First-principles data

| compound | symmetry | functional | remark | Pugh ratio (K/G) | P-wave velocity V_P [km s⁻¹] | S-wave velocity V_S [km s⁻¹] | mean acoustic wave velocity [km s⁻¹] | T_Debye [K] | lower limit of lattice thermal conductivity [W/mK] | observed |
|---|---|---|---|---|---|---|---|---|---|---|
| Y6TeSe5 | C2/m | r2SCAN+rVV10 | metallic, and in good metals electrons carry most of the heat | 2.31 | 4.62 | 2.42 | 2.71 | 277 | 0.62 | - |
| Tc2Tm | P6_3/mmc, No. 194 | r2SCAN | metallic, and in good metals electrons carry most of the heat | 11.7 | 4.26 | 1.18 | 1.35 | 154 | 0.54 | - |
| CrTe6Ti3 | R-3, No. 148 | r2SCAN | metallic, and in good metals electrons carry most of the heat | 1.54 | 3.67 | 2.17 | 2.40 | 240 | 0.50 | - |
| BaCuP | P6_3/mmc, No. 194 | r2SCAN | - | 1.56 | 4.62 | 2.71 | 3.01 | 314 | 0.69 | - |
| Al5Bi3O12 | Ia-3d, No. 230 | r2SCAN | - | 1.98 | 6.51 | 3.57 | 3.98 | 525 | 1.5 | - |
| As4GeZn2 | Pnma, No. 62 | r2SCAN | - | 1.78 | 4.33 | 2.45 | 2.73 | 291 | 0.66 | - |
| AgAlV | P4/nmm, No. 129 | r2SCAN | metallic, and in good metals electrons carry most of the heat | 1.94 | 5.72 | 3.16 | 3.52 | 424 | 1.1 | - |
| FeRh5Zn2 | I4/mmm, No. 139 | r2SCAN | metallic, and in good metals electrons carry most of the heat | 2.30 | 5.61 | 2.95 | 3.29 | 413 | 1.1 | - |
| BF5Zn | C2/c, No. 15 | r2SCAN | - | 1.68 | 4.15 | 2.39 | 2.65 | 346 | 0.95 | - |
| As2CoNiPd2 | Ibam, No. 72 | r2SCAN | metallic, and in good metals electrons carry most of the heat | 5.37 | 4.66 | 1.80 | 2.04 | 253 | 0.79 | - |
| InNZr3 | C2/m, No. 12 | r2SCAN | metallic, and in good metals electrons carry most of the heat | 1.93 | 5.50 | 3.05 | 3.39 | 381 | 0.92 | - |
| AgCuInLa | F-43m, No. 216 | r2SCAN | metallic, and in good metals electrons carry most of the heat | 4.14 | 3.51 | 1.50 | 1.69 | 180 | 0.46 | - |
| ordered Mn2In2Se2.5S2.5 | Cm, No. 8 | r2SCAN+rVV10 | - | 2.30 | 3.61 | 1.89 | 2.12 | 220 | 0.50 | - |
| lanthanum hypophosphite (La(H2PO2)3) | P-1, No. 2 | r2SCAN | - | 2.15 | 4.17 | 2.24 | 2.50 | 323 | 0.91 | - |
| InRh4Zn2Zr | P4/mmm, No. 123 | r2SCAN | metallic, and in good metals electrons carry most of the heat | 2.46 | 5.28 | 2.71 | 3.04 | 366 | 0.98 | - |
| Cs3Na2P3Sn | Cmce, No. 64 | r2SCAN+rVV10 | - | 1.78 | 3.21 | 1.82 | 2.03 | 192 | 0.39 | - |
| double perovskite Ba2NaO6Os | - | r2SCAN | - | 1.91 | 4.84 | 2.69 | 2.99 | 368 | 0.97 | - |
| MnNi4Zn | C2/m, No. 12 | r2SCAN | metallic, and in good metals electrons carry most of the heat | 2.46 | 5.61 | 2.88 | 3.22 | 427 | 1.3 | - |
| lithium iron arsenide (LiFeAs) | P4/nmm, No. 129 | r2SCAN | - | 1.42 | 4.52 | 2.72 | 3.01 | 358 | 0.88 | Debye temperature 310 K (single crystal, calorimetric, T^3 term of normal-state heat capacity in 9 T) |
| ordered Mg0.5Hg0.5O | C2/c, No. 15 | r2SCAN | - | 2.38 | 4.44 | 2.30 | 2.58 | 326 | 0.91 | - |
| potassium metaantimonate (KSbO3) | Fd-3m, No. 227 | r2SCAN | - | 1.59 | 7.10 | 4.16 | 4.61 | 563 | 1.4 | - |
| Pd6AgSb | P4/mmm | r2SCAN | metallic, and in good metals electrons carry most of the heat | 5.63 | 4.19 | 1.59 | 1.80 | 213 | 0.65 | - |
| beta-rubidium silanide | - | r2SCAN | - | 1.59 | 3.21 | 1.87 | 2.08 | 235 | 0.56 | - |
| Al3Zn2Zr3 | Cmcm, No. 63 | r2SCAN | metallic, and in good metals electrons carry most of the heat | 1.49 | 6.25 | 3.72 | 4.12 | 467 | 1.1 | - |